Computed values

| Formula | Space group | System | Functional | Remark | Formation energy per atom [eV/atom] | lab value |
|---|---|---|---|---|---|---|
| MoPt2-type WPt$_{2}$ | - | - | DFT-r2SCAN | - | -0.34 | - |
| ScCu2Ag2Sn | P-4m2 | 2 + 2 superlattice | DFT-r2SCAN | - | -0.10 | - |
| TiNiPt$_{2}$Ga$_{2}$ | Amm2 | - | DFT-PBEsol | - | -0.60 | - |
| A15 Cr$_{3}$Rh | - | - | DFT-PBEsol | - | 0.06 | - |
| Cs$_{2}$SnGeCl$_{2}$Br$_{4}$ | Cm | 2:2 superlattice | DFT-r2SCAN | doubtful: it includes the strain energy of another functional's geometry | -1.46 | - |
| HfSiO4 | I41/amd | - | DFT-r2SCAN | - | -3.53 | formation enthalpy = -2050 kJ/mol, or -3.542 eV/atom (powder, 298 K, drop solution calorimetry) |
| Mg2Ag2AsP | P4/nmm | 4 + 4 superlattice | r²SCAN+D3(BJ) | - | -0.35 | - |
| NaAgCdSeS | P3m1 | 1:1 superlattice | RPA@r²SCAN | - | -0.75 | - |
| Bi4Se2S | R-3m | - | HSE06+D3(BJ) | - | -0.31 | - |
| TiCoCu | Cmcm | - | DFT-r2SCAN | - | -0.20 | - |
| ordered GaSe$_{0.5}$S$_{0.5}$ | P6$_{3}$mc | - | DFT (LDA) | doubtful: it includes the strain energy of another functional's geometry | -0.63 | - |
| CuInSeS | P$\bar{4}$ | 2:2 superlattice | SevenNet-0 (machine-learned potential) | - | -0.47 | - |
| RhSnPb | Pba2 | 2:2 superlattice | DFT-PBEsol | - | -0.26 | - |
| Rh$_{5}$Sn | Cmmm | - | BEEF-vdW | doubtful: it includes the strain energy of another functional's geometry | -0.15 | - |
| ordered Cd$_{0.5}$Hg$_{0.5}$S | R$\bar{3}$m | - | DFT-r2SCAN | - | -0.39 | - |
| LiLa$_{2}$AuO$_{2}$TeS | Pmm2 | 1:1 superlattice | DFT-r2SCAN | - | -2.38 | - |
| Ba2Sr2AgAuO4F2 | C2/m | 4 + 4 superlattice | DFT-HSE06 | - | -2.38 | - |
| HfSnTe4 (hafnium tin telluride) | P3m1 | (1+1) SL | DFT-r2SCAN | - | -0.56 | - |
| α-silver gallium oxide | R$\bar{3}$m | - | PBEsol+D3 | doubtful: it includes the strain energy of another functional's geometry | -1.37 | - |
| TlKS | Pnma | - | DFT-r2SCAN | - | -0.88 | - |
| ordered InSe$_{0.5}$S$_{0.5}$ | P4/nmm | 4:4 superlattice | DFT-r2SCAN | - | -0.54 | - |
| Rb$_{2}$Pt$_{3}$Se$_{2}$S$_{2}$ | Cmmm | 2:2 superlattice | optB88-vdW | - | -0.81 | - |
| Co$_{4}$Pt$_{2}$Al$_{3}$Ga$_{3}$ | Pmmm | 1:1 superlattice | DFT-r2SCAN | - | -0.50 | - |
| Cs3Cu2I | P4/mmm | - | PBEsol+D3(BJ) | doubtful: it includes the strain energy of another functional's geometry | -0.19 | - |